Calculations on Ga4Sb3As in P-43m with r²SCAN+rVV10 (remark: may be too low, without LO-TO splitting) yield a highest lattice vibrational frequency of 245 cm-1.
With r2SCAN, we obtain for CsMgH3 in R-3m a highest lattice vibrational frequency of 1223 cm-1, a mean phonon frequency of 565 cm-1, a Debye temperature from the mean phonon frequency of 1084 K, a widest gap in the phonon density of states of 99 cm-1, a phonon zero-point energy E_ZP of 105.1 meV/atom and an isochoric specific heat capacity (298 K) of 0.443 kJ/(kg K).
With r2SCAN, we obtain for rhombohedral LaOF a highest lattice vibrational frequency of 531 cm-1, a highest Γ-point LO phonon wavenumber of 531 cm-1, a mean phonon frequency of 252 cm-1, a Debye temperature from the mean phonon frequency of 484 K, a widest gap in the phonon density of states of 0 cm-1 and a phonon zero-point energy E_ZP of 47.0 meV/atom.
Calculations on AgInTeS in Cc with r²SCAN+rVV10 yield a highest lattice vibrational frequency of 325 cm-1, a highest Γ-point LO phonon wavenumber of 325 cm-1, a mean phonon frequency of 136 cm-1, a Debye temperature from the mean phonon frequency of 261 K, a widest gap in the phonon density of states of 41 cm-1 and a phonon zero-point energy E_ZP of 25.3 meV/atom.
With r²SCAN+U, we obtain for MgMnTi2O6 in R3 a highest lattice vibrational frequency of 757 cm-1, a highest Γ-point LO phonon wavenumber of 757 cm-1, a mean phonon frequency of 381 cm-1, a Debye temperature from the mean phonon frequency of 731 K, a widest gap in the phonon density of states of 8 cm-1 and a phonon zero-point energy E_ZP of 70.8 meV/atom.
Calculations on YMgCu4 in F-43m with r2SCAN yield a highest lattice vibrational frequency of 256 cm-1, a mean phonon frequency of 159 cm-1, a Debye temperature from the mean phonon frequency of 306 K, a widest gap in the phonon density of states of 0 cm-1, a phonon zero-point energy E_ZP of 29.6 meV/atom and an isochoric specific heat capacity (298 K) of 0.386 kJ/(kg K).
Calculations on zinc-blende InAs in F-43m with r²SCAN+rVV10 (remark: may be too low, without LO-TO splitting) yield a highest lattice vibrational frequency of 229 cm-1.
With r²SCAN+rVV10, we obtain for MgInBr3 in Pnma a highest lattice vibrational frequency of 297 cm-1 and a highest Γ-point LO phonon wavenumber of 297 cm-1.
With r²SCAN+U, we obtain for Ba4Co6F19 in C2 a highest lattice vibrational frequency of 465 cm-1, a highest Γ-point LO phonon wavenumber of 460 cm-1, a mean phonon frequency of 228 cm-1, a Debye temperature from the mean phonon frequency of 438 K, a widest gap in the phonon density of states of 0 cm-1 and a phonon zero-point energy E_ZP of 42.5 meV/atom.
With r2SCAN, we obtain for LaAl(PO4)2 in P-3 a highest lattice vibrational frequency of 1218 cm-1, a highest Γ-point LO phonon wavenumber of 1192 cm-1, a mean phonon frequency of 507 cm-1, a Debye temperature from the mean phonon frequency of 973 K, a widest gap in the phonon density of states of 331 cm-1 and a phonon zero-point energy E_ZP of 94.4 meV/atom.
With r2SCAN, we obtain for HfFe6Ge6 in P6/mmm (remark: may be too low, without LO-TO splitting) a highest lattice vibrational frequency of 329 cm-1.
With r2SCAN, we obtain for LaPdIn in P-62m a highest lattice vibrational frequency of 169 cm-1, a mean phonon frequency of 95 cm-1, a Debye temperature from the mean phonon frequency of 182 K, a widest gap in the phonon density of states of 13 cm-1, a phonon zero-point energy E_ZP of 17.6 meV/atom and an isochoric specific heat capacity (298 K) of 0.204 kJ/(kg K). Experiment gives it a Debye temperature of 195 K (hexagonal ZrNiAl-type, ceramic, calorimetric, low-temperature specific heat).